{"formula": "Co3Ni2Si10", "sg": "C2/m", "xc": "PBE", "lattice constant a [Å]": 12.60, "lattice constant b [Å]": 3.802, "lattice constant c [Å]": 9.324, "β of the conventional cell [°]": 119.5}
{"formula": "ordered CuS0.5Te0.5", "sg": "P4mm", "xc": "PBE+D3(BJ)", "lattice constant a [Å]": 3.679, "lattice constant c [Å]": 5.414, "density [g/cm³]": 6.498, "mean distance to the nearest neighbour [Å]": 2.374, "mean spacing of the layers [Å]": 5.414}
{"formula": "In3GaN2As2", "sg": "P-4m2", "case": "Sn substituting for As (site 2 of 3), 12.5% Sn", "xc": "PBEsol", "lattice constant a [Å]": 3.788, "lattice constant c [Å]": 22.56, "mean distance from the doped site to its 4 nearest neighbours [Å]": 2.584, "change in volume per atom [%]": 1.813}
{"formula": "ordered Ge0.5Si0.5O2", "sg": "I-4", "case": "gallium atom occupying a silicon lattice site, 1 in 5", "xc": "PBE", "lattice constant a [Å]": 5.062, "lattice constant c [Å]": 7.672, "mean distance from the doped site to its 4 nearest neighbours [Å]": 1.845, "change in volume per atom [%]": 2.814}
{"formula": "BaAl4", "sg": "I4/mmm", "case": "Si substituting for Al (4-fold site), 2.08% Si", "xc": "PBEsol", "lattice constant a [Å]": 4.518, "lattice constant c [Å]": 11.20, "mean distance from the doped site to its 4 nearest neighbours [Å]": 2.625, "change in volume per atom [%]": -0.279}
{"formula": "Cd2HgS3", "sg": "I-4m2", "case": "phosphorus atom occupying a sulfur lattice site (next to 4 Cd), 1 in 15", "xc": "r2SCAN", "lattice constant a [Å]": 4.193, "lattice constant c [Å]": 17.52, "mean distance from the doped site to its 4 nearest neighbours [Å]": 2.501, "change in volume per atom [%]": -0.039}
{"formula": "TiVSi4", "sg": "P2/c", "xc": "PBE", "lattice constant a [Å]": 4.703, "lattice constant b [Å]": 8.465, "lattice constant c [Å]": 4.705, "density [g/cm³]": 4.321, "mean distance to the nearest neighbour [Å]": 2.493, "β of the conventional cell [°]": 120.0}
{"formula": "Si7C3Ge4", "sg": "Imm2", "case": "Ga substituting for Si (site 6 of 7), 7.14% Ga", "xc": "PBEsol", "lattice constant a [Å]": 3.472, "lattice constant b [Å]": 3.558, "lattice constant c [Å]": 35.96, "mean distance from the doped site to its 2 nearest neighbours [Å]": 2.125, "change in volume per atom [%]": 0.561}
{"formula": "ordered Ge1.5Si1.5N4", "sg": "P-6", "case": "sulfur atom occupying a nitrogen lattice site (next to 3 Si), 1 in 16", "xc": "PBE", "lattice constant a [Å]": 8.135, "lattice constant c [Å]": 3.020, "mean distance from the doped site to its 3 nearest neighbours [Å]": 2.151, "change in volume per atom [%]": 6.392}
{"formula": "ordered In0.5GaAl0.5O3", "sg": "Cm", "xc": "PBE", "lattice constant a [Å]": 12.59, "lattice constant b [Å]": 3.130, "lattice constant c [Å]": 5.985}
{"formula": "Ti3CN2", "sg": "P21/m", "xc": "LDA", "lattice constant a [Å]": 5.156, "lattice constant b [Å]": 2.973, "lattice constant c [Å]": 7.281, "β of the conventional cell [°]": 90.00}
{"formula": "ordered GeSe0.5Te0.5", "sg": "P3m1", "xc": "r2SCAN", "lattice constant a [Å]": 4.058, "lattice constant c [Å]": 21.63}
{"formula": "Zr10AlGaSn6", "sg": "P-31m", "case": "Hf substituting for Zr (site 2 of 3), 5% Hf", "xc": "r2SCAN", "lattice constant a [Å]": 8.702, "lattice constant c [Å]": 5.885, "mean distance from the doped site to its 8 nearest neighbours [Å]": 3.030, "change in volume per atom [%]": -0.220}
{"formula": "δ′-NbN", "case": "phosphorus atom occupying a nitrogen lattice site, 25% P", "xc": "PBE", "lattice constant a [Å]": 3.053, "lattice constant c [Å]": 5.928, "mean distance from the doped site to its 6 nearest neighbours [Å]": 2.534, "change in volume per atom [%]": 11.60}
{"formula": "SnSiGe2", "sg": "P-4m2", "xc": "r2SCAN", "lattice constant a [Å]": 4.110, "lattice constant c [Å]": 5.864}
{"formula": "CsTlClI", "sg": "P4mm", "xc": "PBE", "lattice constant a [Å]": 4.975, "lattice constant c [Å]": 7.806, "density [g/cm³]": 4.295, "mean distance to the nearest neighbour [Å]": 3.269, "shortest distance between two atoms [Å]": 2.992}
{"formula": "ordered CdS0.5Se0.5", "sg": "P4/nmm", "case": "arsenic atom occupying a sulfur lattice site, 1 in 8", "xc": "r2SCAN+rVV10", "lattice constant a [Å]": 3.931, "lattice constant c [Å]": 11.12, "mean distance from the doped site to its 6 nearest neighbours [Å]": 2.776, "change in volume per atom [%]": 0.615}
{"formula": "HfPtSi", "sg": "Pnma", "case": "silver atom occupying a platinum lattice site, 12.5% Ag", "xc": "PBEsol", "lattice constant a [Å]": 6.527, "lattice constant b [Å]": 3.877, "lattice constant c [Å]": 7.514, "mean distance from the doped site to its 12 nearest neighbours [Å]": 2.830, "change in volume per atom [%]": 0.614}
{"formula": "NaNbS2", "sg": "P63/mmc", "experiment": "a = 3.366, c = 14.52 Å (diffraction)", "xc": "r2SCAN", "lattice constant a [Å]": 3.413, "lattice constant c [Å]": 14.12}
{"formula": "zincblende GaN", "sg": "F-43m", "case": "aluminum atom occupying a gallium lattice site, 1 in 16", "xc": "PBEsol", "lattice constant a [Å]": 4.489, "mean distance from the doped site to its 4 nearest neighbours [Å]": 1.897, "change in volume per atom [%]": -0.494}
{"formula": "PbSi2C3", "sg": "P63mc", "xc": "r2SCAN", "lattice constant a [Å]": 3.281, "lattice constant c [Å]": 16.42}
{"formula": "RhAlO3", "sg": "P63/mmc", "case": "nitrogen atom occupying an oxygen lattice site (4-fold site), 5.56% N", "xc": "PBEsol", "lattice constant a [Å]": 3.121, "lattice constant c [Å]": 11.75, "mean distance from the doped site to its 4 nearest neighbours [Å]": 1.995, "change in volume per atom [%]": 0.319}
{"formula": "NiSi2", "sg": "Fm-3m", "case": "Zn substituting for Ni, 6.25% Zn", "xc": "PBE", "lattice constant a [Å]": 5.474, "mean distance from the doped site to its 8 nearest neighbours [Å]": 2.481, "change in volume per atom [%]": 1.714}
{"formula": "HgZn2S2Se", "sg": "P3m1", "case": "Al substituting for Hg (next to 1 S and 3 Se), 25% Al", "xc": "PBE", "lattice constant a [Å]": 3.994, "lattice constant c [Å]": 20.15, "mean distance from the doped site to its 4 nearest neighbours [Å]": 2.440, "change in volume per atom [%]": -0.836}
{"formula": "stannite Cu2CdSnSe4", "case": "antimony atom occupying a tin lattice site, 1 in 4", "xc": "PBEsol", "lattice constant a [Å]": 5.823, "lattice constant c [Å]": 11.42, "mean distance from the doped site to its 4 nearest neighbours [Å]": 2.670, "change in volume per atom [%]": 0.616}
{"formula": "KBi2", "sg": "I41/amd", "case": "under +3.6% of biaxial strain in the (001) plane", "xc": "PBEsol", "lattice constant a [Å]": 6.922}
{"formula": "SrPd2Ge2", "sg": "I4/mmm", "case": "gallium atom occupying a germanium lattice site, 1 in 10", "xc": "r2SCAN", "lattice constant a [Å]": 4.391, "lattice constant c [Å]": 10.35, "mean distance from the doped site to its 5 nearest neighbours [Å]": 2.577, "change in volume per atom [%]": 0.152}
{"formula": "SbNiO3", "sg": "R3", "xc": "r2SCAN", "lattice constant a [Å]": 5.279, "lattice constant c [Å]": 14.48}
{"formula": "PbSi4C4Sn", "sg": "R3m", "xc": "rev-vdW-DF2", "lattice constant a [Å]": 3.128, "lattice constant c [Å]": 50.23, "density [g/cm³]": 5.692, "mean distance to the nearest neighbour [Å]": 2.031, "mean spacing of the layers [Å]": 16.74}
{"formula": "AlB2N3", "sg": "Cm", "xc": "PBE", "lattice constant a [Å]": 4.641, "lattice constant b [Å]": 7.937, "lattice constant c [Å]": 3.233, "density [g/cm³]": 2.751, "mean distance to the nearest neighbour [Å]": 1.522, "mean distance from Al to its 4 nearest neighbours [Å]": 1.901}
{"formula": "ordered TaAs0.5P0.5", "sg": "Imm2", "xc": "PBE", "lattice constant a [Å]": 3.380, "lattice constant b [Å]": 3.421, "lattice constant c [Å]": 11.60, "density [g/cm³]": 11.58, "mean distance to the nearest neighbour [Å]": 2.561, "shortest distance between two atoms [Å]": 2.532}
{"formula": "Zn2Ti3O8", "sg": "R-3m", "experiment": "ZnTi1.5O4 (alloy, spinel, Fd-3m): density 4.52 g/cm³ (X-ray density)", "xc": "PBEsol", "lattice constant a [Å]": 5.945, "lattice constant c [Å]": 14.09, "density [g/cm³]": 4.646, "mean distance to the nearest neighbour [Å]": 1.943, "shortest distance between two atoms [Å]": 1.931}